crystal & space group & case & experiment & method & cell volume per atom [Å³ per atom] \\
\hline
LaHfN$_2$I & P2$_1$/m, monoclinic & at p = 2 GPa & - & DFT (r2SCAN) & 22.7 \\
ordered InP$_{0.75}$As$_{0.25}$ & P3m1, trigonal & - & - & r²SCAN+SOC & 26.4 \\
CuAl & Pm-3m & - & CuAl (C2/m): volume 14.03 Å³/atom (diffraction) & DFT (LDA) & 12.6 \\
ScNiCuZn & F$\bar{4}$3m, cubic & - & - & DFT (r2SCAN) & 13.9 \\